[TASK] AlP (P42/mnm): calculated band gap = 2.8 eV; vs lab value: AlP (F-43m): band gap 2.45 eV (300 K, indirect absorption edge)
[PBEsol+DMFT] tetragonal HfTiMoAu (P4mm, No. 99): calculated band gap = 0.0 eV
[TASK] trigonal RbGaPH (P3m1, No. 156): calculated band gap = 3.0 eV
[HSE] Ba2AlTaO6 (Fm-3m): calculated band gap = 5.2 eV
[HSEsol+SOC] tetragonal Sc5Ni3 (P4/mmm, No. 123): calculated band gap = 0.0 eV
[HSE06+D3(BJ)] trigonal SnMo3S2Se6 (P3m1, No. 156): calculated band gap = 0.0 eV
[RS-DDH] tetragonal Rb2TaSBr5 (I4mm, No. 107): calculated band gap = 3.9 eV
[HISS+SOC] trigonal V2Fe (P-3m1, No. 164): calculated band gap = 0.0 eV
[B1WC] FrK3Br4 (Cmmm), on the lattice of FrRb3Br4: calculated band gap = 5.1 eV
[DD-r²SCANH] trigonal Mg2Cd2SSe3 (P3m1, No. 156), +2% biaxial strain in the (11-20) plane: calculated band gap = 2.7 eV
[HISS+SOC] HfZnBi (I4/mmm): calculated band gap = 0.0 eV
[DD-RSH-CAM] tetragonal CsRb2KH4 (P4/mmm, No. 123), -1.5% biaxial strain in the (001) plane: calculated band gap = 4.9 eV
[rev-vdW-DF2] trigonal BaIrRhO6 (P312, No. 149), +1% uniaxial strain along [0001], other dimensions held: calculated band gap = 0.0 eV
[GGA-PBEsol] Nb6PtSn (Pm-3): calculated band gap = 0.0 eV
[TPSSh] orthorhombic ordered Mg0.75Hg0.25Se (Cmmm, No. 65): calculated band gap = 0.5 eV
[GGA-PBEsol] tetragonal B2NP (P-4m2, No. 115), +2.4% biaxial strain in the (110) plane: calculated band gap = 0.7 eV
[HSE] rhombohedral Sn3C (R-3m, No. 166): calculated band gap = 0.0 eV
[GLLB-SC] orthorhombic Ge2N2O (Cmc21, No. 36), +2% uniaxial strain along [010], other dimensions held: calculated band gap = 4.7 eV
[GGA-PBEsol] orthorhombic ordered GaP0.8Sb0.2 (Imm2, No. 44): calculated band gap = 0.6 eV
[HSE] BiSO3F (P21/m): calculated band gap = 4.6 eV
[HISS] orthorhombic GeTi3C3Sn (Amm2, No. 38): calculated band gap = 0.0 eV
[revTPSS] orthorhombic BeB2C2 (Pnnm, No. 58): calculated band gap = 1.3 eV
[HSE] BeO (F-43m): calculated band gap = 8.7 eV; vs lab value: BeO (wurtzite, P63mc): band gap 10.6 eV
[HSE12s] trigonal Cu2NbAs2 (P-3m1, No. 164): calculated band gap = 0.0 eV